α-As: calculated and measured properties

C33
- calculated, AM05: 51.1 GPa
- calculated, PBE: 25.57 GPa
- calculated, r2SCAN+D3(BJ): 29.94 GPa
- calculated, PET-OMAD-S+D3(BJ) (machine-learned potential): 96.59 GPa
- calculated, revTPSS: 38.1 GPa
- calculated, optB88-vdW: 27.8 GPa
- calculated, LDA: 71.28 GPa
- calculated, PBE+D3(BJ): 64.27 GPa
- calculated, PBE+D3: 57.9 GPa
- calculated, OFR2: 45.4 GPa
- calculated, revPBE+D3: 74.6 GPa
- calculated, r2SCAN+D4: 23.3 GPa
- calculated, rev-vdW-DF2: 39 GPa
- calculated, PBEsol: 57.56 GPa
- measured: 58.7 GPa (trigonal, single crystal, 298 K)
- measured: 59.1 GPa (α-As)
- measured: 59.11 GPa (295 K, quoted from Pace et al.)

Density
- calculated, r2SCAN+D4: 5.64 g/cm³
- calculated, PBE+D3(BJ): 5.953 g/cm³
- calculated, rev-vdW-DF2: 5.6 g/cm³
- calculated, optB86b-vdW: 5.68 g/cm³
- calculated, r2SCAN+rVV10: 5.67 g/cm³
- calculated, r2SCAN+D3(BJ): 5.753 g/cm³
- calculated, PBE: 5.505 g/cm³
- calculated, LDA: 6.09 g/cm³
- calculated, PBEsol: 5.957 g/cm³
- measured: 5700 kg/m³, or 5.7 g/cm³ (grey, rhombohedral)
- measured: 5.727 g/cm³ (α, 293 K)
- measured: 5.78 g/cm³ (gray, 298 K)
- measured: 5720 kg/m³, or 5.72 g/cm³ (gray, rhombohedral, 293 K)

Lattice constant c
- calculated, optB88-vdW: 11 Å
- calculated, revPBE+D3: 9.85 Å
- calculated, r2SCAN+D4: 10.86 Å
- calculated, r2SCAN+D3(BJ): 10.61 Å
- calculated, r2SCAN+D3: 10.67 Å
- calculated, SCAN: 10.71 Å
- calculated, AM05: 10.16 Å
- calculated, OFR2: 10.33 Å
- calculated, LDA: 9.996 Å
- calculated, vdW-DF3-opt2: 10.54 Å
- calculated, PBE+D3: 10.14 Å
- calculated, PBE: 10.75 Å
- calculated, PBEsol: 10.09 Å
- calculated, rev-vdW-DF2: 10.39 Å
- measured: 10.57 Å (A7, 298 K)
- measured: 10.555 Å (arsenic structure, 299 K, X-ray diffraction)
- measured: 10.548 Å (trigonal)
- measured: 10.574 Å (arsenic type)